Computed values

Cd2SnO4 [Pbam] was studied in HSE06, where its net magnetization equals 0.00 Bohr magnetons per atom.
Within r2SCAN+rVV10, BaIn4Sn4 [I4/mmm] is found to have a crystallographic density Dx of 6.74 g/cm³, a ΔE vs. competing phases of 65 meV per atom, a cohesion energy of 3.19 eV per atom and a density of states at the Fermi energy of 0.23 per eV per atom.
Within DD-r2SCANH with spin-orbit coupling, WNbCsO6 [Ima2, no. 46] is found to have a computed Eg of 4.94 eV. Measurements on WNbCsO6 (alloy, Fd-3m) find a band gap of 3.5 eV (diffuse reflectance).
BiSrI [Imm2, no. 44] was studied in r2SCAN+rVV10, where its mean atomic volume equals 35.4 Å^3/atom.
Within PBEsol, rock salt palladium hydride is found to have a lowest optical phonon frequency at Γ of 156 1/cm and a frequency of the highest optical mode at q = 0 neglecting LO–TO splitting of 156 1/cm.
stannous oxide [Iba2, no. 45] was studied in r²SCAN, where its m*_DOS,e equals 0.67 m_e, its smallest principal value of the conduction-band effective mass tensor equals 0.28 m_e, its heaviest principal electron mass equals 2.14 m_e, its energy separation to the next conduction band at the CBM equals 1.03 eV, its DOS effective mass md* for holes equals 1.21 m_e and its effective hole mass mh* along the direction of smallest mass equals 0.44 m_e.
Within r2SCAN+rVV10, K3AuCd2Sn2 [C2/m] is found to have a mean atomic volume of 32.2 Å^3/atom.
OsOBr2 [Immm, no. 71] was studied in optB86b-vdW, where its mean atomic volume equals 20.9 Å^3/atom.